DFT results

Within PBE+D3(BJ), cadmium dolomite (MgCdC<sub>2</sub>O<sub>6</sub>) (remark: doubtful) is found to have an orientationally averaged effective hole mass (harmonic average) of 2.923 m_e.

Within GGA-PBE, EuSnN2 (space group P3m1) (remark: doubtful) is found to have a spin polarization P close to the Fermi level of 88.96 %.

Ti2Pd3 (space group Cmcm) (+1.2% shear strain between [010] and [001]) was studied in GGA-PBE, where its density of states within about 0.2 eV of the Fermi energy equals 0.819 states/eV per atom.

Within MACE-MPA-0 (machine-learned potential), rhombohedral SrHf<sub>3</sub>O<sub>6</sub> (space group R32, No. 155) (remark: without LO-TO splitting) is found to have a top zone-centre optical mode of 653 cm^-1.

Within PBEsol+U, orthorhombic KScTi<sub>2</sub>O<sub>6</sub> (space group Pmm2, No. 25) is found to have an electron effective mass m* of 1.49 m_e.

orthorhombic Ga<sub>3</sub>AlP<sub>3</sub>Sb (space group Amm2, No. 38) was studied in PET-MAD-S 1.6 (machine-learned potential), where its lowest ω<sub>opt</sub>(Γ) (< 0 if imaginary) equals 56.56 cm^-1.

Within HSE06@PBE, monoclinic ordered Ge<sub>0.375</sub>Si<sub>0.625</sub> (space group Cm, No. 8) (biaxially strained by +1.5% in the (100) plane) is found to have a calculated lowest direct band-gap energy E<sub>dir</sub> of 1.011 eV.

Within GGA-PBEsol, tetragonal CoNi<sub>2</sub>Al<sub>3</sub> (space group P4/mmm, No. 123) (biaxially strained by +2% in the (001) plane) is found to have an ε<sub>zz</sub> (z normal to the (001) plane) of -2.089 %.

Within r2SCAN+rVV10, orthorhombic lead bromide (PbBr<sub>2</sub>) (space group Cmce, No. 64) (remark: doubtful: a label or description may not fit the structure that was computed) is found to have a lattice parameter along the a axis of 4.459 Å, a cell length b of 7.526 Å, a unit-cell edge length c of 12.89 Å, a ρ<sub>calc</sub> of 5.636 g/cm3 and a mean nearest-neighbor separation of 3.038 Å. Experimentally, PbBr2 (Pnma) has a density of 6.67 g/cm³.

Within GGA-PBEsol, Y<sub>2</sub>CdS<sub>4</sub> thiospinel (biaxially strained by -3% in the (001) plane) (remark: without LO-TO splitting) is found to have a top zone-centre optical mode of 342 cm^-1.

Within GGA-PBE, monoclinic ordered Hf<sub>0.75</sub>Ti<sub>0.25</sub>O<sub>2</sub> (space group P2/m, No. 10) (pressure: 3 GPa) is found to have a volume of 12.2 A^3/atom.

Within GGA-PBEsol, orthorhombic BeVMn (space group Ama2, No. 40) (under biaxial strain of +1.5% in the (001) plane, other dimensions fixed) is found to have a density of states within about 0.4 eV of the Fermi energy of 0.876 states/eV per atom and a mean in-plane stress (negative in compression) of 7.189 GPa.

monoclinic Hf<sub>2</sub>SiN<sub>4</sub> (space group Cc, No. 9) was studied in GGA-PBE, where its mean Hf-site bond distance (CN = 4) equals 2.144 Å.

orthorhombic CsSnClI<sub>2</sub> (space group Pmmm, No. 47) was studied in LAK, where its electron effective mass m* equals 0.82 m_e.

Within r²SCAN, orthorhombic BaSrZrSnO<sub>6</sub> (space group Pmmm, No. 47) is found to have a formation energy of -3.03 eV/atom.

tetragonal ordered PbS<sub>0.2</sub>Te<sub>0.8</sub> (space group I4/mmm, No. 139) was studied in GFN1-xTB (tight binding), where its c<sub>44</sub> equals 13.46 GPa, its Poisson's ratio ν<sub>H</sub> in the Hill approximation equals 0.296, its aggregate compressional wave velocity V<sub>P</sub> equals 4.077 km s⁻¹, its transverse sound velocity v<sub>t</sub> of the polycrystalline aggregate equals 2.193 km s⁻¹ and its θ<sub>D</sub> from elastic constants equals 237.9 K.

Within SevenNet-0 (machine-learned potential), VTaNbO6 (space group C2/m) is found to have a B<sub>0</sub> of 166 GPa.

Within r²SCAN, cubic tantalum monoboride (TaB) (space group Fm-3m, No. 225) is found to have a calculated E<sub>g</sub> of 0.00 eV. Experiment gives TaB (Cmcm) a band gap of 0 eV (a metal, no gap).

Ba2SnTiO6 (space group P4/mmm) was studied in GGA-PBEsol, where its ρ<sub>calc</sub> equals 6.659 g/cm3, its mean nearest-neighbor separation equals 2.166 Å, its lattice parameter along the a axis equals 4.068 Å, its unit-cell edge length c equals 8.098 Å and its average distance from the Ba site to the atoms in its nearest-neighbour shell equals 2.864 Å.

Within GGA-PBE, anatase HfO2 (space group I41/amd) is found to have a volume of 14.4 A^3/atom. In experiments on HfO2 (P21/c), the volume is 11.53 Å³/atom (diffraction).

KCdSb (space group P4/nmm) (+1% biaxial strain in the (001) plane) was studied in PET-OMat-S (machine-learned potential) (remark: without LO-TO splitting), where its top zone-centre optical mode equals 132 cm^-1.

Within GGA-PBE, hexagonal tungsten mononitride (WN) (space group P6<sub>3</sub>/mmc, No. 194) is found to have a volume of 10.2 A^3/atom. Experiment gives WN (P-6m2) a volume of 10.23 Å³/atom (diffraction).

tetragonal Nb<sub>3</sub>RuCN<sub>2</sub> (space group I4mm, No. 107) (pressure: 4 GPa) was studied in GGA-PBE, where its volume equals 11.7 A^3/atom.

orthorhombic ordered Ta<sub>0.5</sub>Nb<sub>0.5</sub>N (space group Pmm2, No. 25) (biaxially strained by +2.4% in the (100) plane) was studied in TPSS, where its density of states within about 0.4 eV of the Fermi energy equals 0.094 states/eV per atom.